Calculated properties

GGA-PBEsol gives In$_3$As$_2$Sb [Immm, No. 71] a calculated band gap of 0.0 eV. SevenNet-0 (machine-learned potential) predicts that K2BaTa2O7 [I4/mmm] (remark: without LO-TO splitting) has a highest zone-center phonon of 769 cm⁻¹. r²SCAN predicts that akimotoite (MgSiO3) [R-3] (-3% biaxial strain in the (11-20) plane) has a volume of 8 Å³ per atom. Experiment gives unstrained MgSiO3 (R-3) a volume of 8.75 Å³/atom (diffraction). r2SCAN+rVV10 predicts that Cs$_2$FeSe$_2$ [Ibam, No. 72] has a magnetic moment of 0.8 μB per atom. GGA-PBEsol gives Ga$_4$S$_4$SeTe [C2/m, No. 12] (at 12 GPa) a volume of 17 Å³ per atom. GGA-PBEsol gives Sr$_2$NiAu [P6$_3$/mmc, No. 194] a lowest optical phonon at the zone centre (negative if imaginary) of 14.09 cm⁻¹. evGW0@r2SCAN predicts that In$_2$Al$_2$BP$_5$ [Cm, No. 8] (under biaxial strain of -2.4% in the (010) plane) has a calculated smallest direct gap of 1.539 eV. HSE gives Al4BSb5 [I-4m2] a calculated smallest direct gap of 0.800 eV and a hole mass (harmonic mean over directions) of 0.196 m_e. PBEsol+DMFT predicts that La$_2$Ir$_3$NiP$_4$ [P$\bar{4}$m2, No. 115] (+1.2% [110]/[001] shear strain) has a largest lasting moment of a d shell in the paramagnet of 0.120 μB, a largest instantaneous moment of a d shell of 0.996 μB and a mass enhancement of the quasiparticles of 1.097. GGA-PBEsol predicts that CdO [Fm-3m] (on the lattice of CaO) has an elastic constant C44 of 47.20 GPa, a Poisson's ratio (Hill average) of 0.341, a longitudinal speed of sound in a polycrystal of 4.721 km/s, a transverse speed of sound in a polycrystal of 2.317 km/s and an elastic Debye temperature of 325.0 K. As measured, unstrained CdO (NaCl structure, Fm-3m) has a Debye temperature of 255 K (diffraction, neutral-atom scattering factors, X-ray Debye-Waller factors). SevenNet-l3i5 (machine-learned potential) gives LiMgLa2Ru2Si4 [C222] (-1.5% biaxial strain in the (001) plane) an energy relative to the unstrained cell of 3.377 meV/atom and a mean in-plane stress, positive in tension of -1.982 GPa. rVV10 gives C$_{10}$H$_{10}$Cl$_2$ZnN$_6$O$_2$ [P$\bar{1}$, No. 2] (using the C$_{10}$H$_{10}$Cl$_2$HgN$_6$O$_2$ cell parameters) (remark: doubtful) an electron effective mass of 4.96 electron masses. GGA-PBEsol predicts that CuGePS [R3m, No. 160] (+3% [0001]/[1$\bar{1}$00] shear strain) has a density of states within about 0.2 eV of the Fermi level of 0.086 states/eV per atom, an energy relative to the unstrained cell of 2.029 meV/atom and a shear stress of 1.169 GPa. mBJ predicts that SrMg$_2$Sb$_2$O$_8$ [P$\bar{3}$, No. 147] (using the SrMg$_2$P$_2$O$_8$ cell parameters) has a calculated smallest direct gap of 5.208 eV. GGA-PBEsol gives Ni$_5$Cu$_2$Au$_2$ [Immm, No. 71] a volume of 12 Å³ per atom. r²SCAN predicts that Au3Cu4Si [P4/mmm] (at 6 GPa) has a density of states within about 0.2 eV of the Fermi level of 0.276 states/eV per atom. HSE gives ZrIrAs [P$\bar{4}$3m, No. 215] (remark: doubtful: it includes the strain energy of another functional's geometry) an energy relative to the F-43m order of 484.3 meV/atom. MACE-MPA-0 (machine-learned potential) gives Pb4SnS3Se2 [I4/mmm] (+2.4% biaxial strain in the (110) plane) a volume of 29 Å³ per atom. OFR2 gives Sr$_2$CaIrO$_6$ [P2$_1$/c, No. 14] (remark: not the ground state; doubtful: differences from other cells or methods may come from unequal k-meshes, smearings or other settings) a largest spin moment on one atom of 1.480 μB. Experiment gives it an ordered moment of 1.33 μB (powder, for Ir, neutron diffraction). HSE gives alpha-Ga$_2$O$_3$ an electron effective mass of 0.25 electron masses. When Ga2O3 (alpha (corundum, rhombohedral), R-3c) is measured, the electron mass is 0.297 m_e (film, in the basal plane, infrared ellipsometry). r²SCAN predicts that Cr$_4$BC [P4/mbm, No. 127] has a density of states within about 0.4 eV of the Fermi level of 0.776 states/eV per atom, a shear modulus (Hill average) of 177.3 GPa, a Young's modulus (Hill average) of 450.2 GPa, an elastic constant C11 of 565.8 GPa, an elastic constant C12 of 196.4 GPa and an elastic constant C13 of 225.1 GPa. GGA-PBEsol predicts that SrSbAsO$_6$ [P$\bar{3}$1m, No. 162] has a bulk modulus of 107 GPa. rVV10 predicts that C5H4F2OS2 [C2/c] (+1.5% biaxial strain in the (100) plane) has a volume of 13 Å³ per atom. PET-MAD-S 1.6 (machine-learned potential) gives SrRh$_2$SiGe [I4mm, No. 107] a lowest optical phonon at the zone centre (negative if imaginary) of 128.2 cm⁻¹.